PBEsol run on Al3Ga3N3As2P [P31m, No. 157], biaxial ε_∥ = -2.4%, (0001) plane finished: calculated bandgap = 0.0 eV
rev-vdW-DF2 run on WMo3SeTe7 [Pm] finished: atomic volume = 25 A^3/atom
LDA run on MoZrSe4 [P-6m2], +2% biaxial strain in the (0001) plane finished: strain-induced change in total energy = 9.327 meV atom⁻¹, mean in-plane normal stress in the tension-positive convention = 3.583 GPa
HSE03 run on ordered CuIn0.5Ga0.5O2 [P-6m2, No. 187] finished: calculated bandgap = 1.4 eV
PBE+D3(BJ) run on LiInS2 [Pna21], +2.25% shear strain between [100] and [010] finished: strain-induced change in total energy = 0.558 meV atom⁻¹, σ_shear = 0.352 GPa
PET-OMAD-S (machine-learned potential) run on ordered Sb2S1.5Te1.5 [C2/m, No. 12] finished: atomic volume = 28 A^3/atom
PBEsol run on Hg3Pb3S3TeSe2 [P31m, No. 157] finished: atomic volume = 32 A^3/atom
MACE-MPA-0 (machine-learned potential) run on NaGe2N3 [Cmc21, No. 36], uniaxial strain ∥ [010]: -1.5% finished: strain-induced change in total energy = 1.550 meV atom⁻¹, uniaxial stress (tension positive) = -2.668 GPa
LAK run on perovskite MgCNi3 (remark: doubtful: it includes the strain energy of another functional's geometry) finished: formation energy from the elements = 0.0 eV atom⁻¹
PBEsol run on HgB2CSn [Pmn21, No. 31] finished: mass density = 7.526 g/cm³, average nearest-neighbor distance = 2.001 Å, lattice parameter along the a axis = 2.872 Å, c lattice constant = 4.800 Å, mean bond length between the Sn site and its 4 nearest neighbours = 2.442 Å
PBEsol run on ZrSi2O6 [C222, No. 21] finished: lattice parameter along the a axis = 5.188 Å, unit cell dimension b = 9.919 Å, c lattice constant = 6.011 Å, mass density = 2.613 g/cm³, average nearest-neighbor distance = 1.660 Å, minimum first-shell coordination distance d_min of Si = 1.621 Å
LDA run on hcp Au [P63/mmc] finished: polycrystalline longitudinal elastic wave velocity v_l = 3.464 km s⁻¹, aggregate shear-wave velocity V_S = 1.285 km s⁻¹, elastic Debye temperature θ_D = 169.9 K; vs measured: Au (Fm-3m): longitudinal speed of sound = 3.24 km/s (polycrystal, 295 K), transverse speed of sound = 1200 m/s, or 1.2 km/s (293 K, hard drawn), Debye temperature = 165 K (low-temperature value)